First-principles data

When the cesium silver chloride CsAgCl<sub>4</sub> [C2/c, #15] is calculated with r2SCAN+rVV10, the computed band gap is 1.22 eV.
We ran hybrid DFT (HSE06) on the lithium iron selenide LiFeSe<sub>2</sub> [Pna2<sub>1</sub>, #33] and found that its volume is 23.5 Å³ per atom.
When CaAl<sub>2</sub>S<sub>4</sub> (calcium thioaluminate) [Pc, #7] is calculated with hybrid DFT (HSE06), the computed least direct gap is 4.92 eV. As measured, CaAl2S4 (Fddd) has a band gap of 4.63 eV (single crystal, 300 K, optical energy gap).
When BeSbF5 [P-3m1] is calculated with r2SCAN+rVV10, the density is 3.40 g/cm³, the energy above competing phases is 140 meV/atom and the cohesive energy is 4.39 eV/atom.
When the barium molybdenum rhenium oxide Ba<sub>2</sub>MoReO<sub>6</sub> [Fm-3m, #225] is calculated with r2SCAN+U, the formation energy is -2.55 eV per atom.
We ran DFT (r2SCAN) on Pd3Bi2S2 [I213] and found that its volume is 21.1 Å³ per atom.
When La4N2Se3 [C2/m] is calculated with DFT (PBE), the magnetic moment is 0.00 μB per atom.
We ran DFT (r2SCAN) on the scandium tantalum cobalt boride ScTa<sub>2</sub>CoB<sub>4</sub> [Immm, #71] and found that its volume is 11.5 Å³ per atom.
We ran hybrid DFT (HSE06) on coesite-type beryllium fluoride and found that its formation energy is -3.40 eV per atom. In experiments on BeF2 (quartz type, P3121), the formation enthalpy is -1026.8 kJ/mol, or -3.5474 eV/atom (298 K).
We ran DFT (r2SCAN) on GdMn2PN [Cmcm] and found that its density is 7.34 g/cm³, its energy above competing phases is -42 meV/atom, its cohesive energy is 4.82 eV/atom and its states at Fermi level is 0.28 per eV per atom.
When ZnGe<sub>2</sub>P<sub>2</sub> [I4<sub>1</sub>/amd, #141] is calculated with DFT (r2SCAN) (remark: the crystal is unstable), the energy given off on taking up O2 is 6.36 eV per molecule.
When Sc2RhIr4AlB2 [P4/mbm] is calculated with DFT (r2SCAN), the formation energy is -1.01 eV per atom.
When the potassium nickel aluminum arsenide KNi<sub>4</sub>Al<sub>2</sub>As<sub>2</sub> [I4/mmm, #139] is calculated with DFT (r2SCAN), the computed band gap is 0.00 eV.
When BaRhPdZn3 [P-6m2] is calculated with DFT (r2SCAN), the shear modulus is 33.7 GPa and the Young's modulus is 89.5 GPa.
When Mn5Te8 [P-3m1] is calculated with DFT (r2SCAN), the magnetic moment is 1.47 μB per atom.
When Sr2FeO3 [Immm] is calculated with r2SCAN+U+rVV10, the formation energy is -2.59 eV per atom.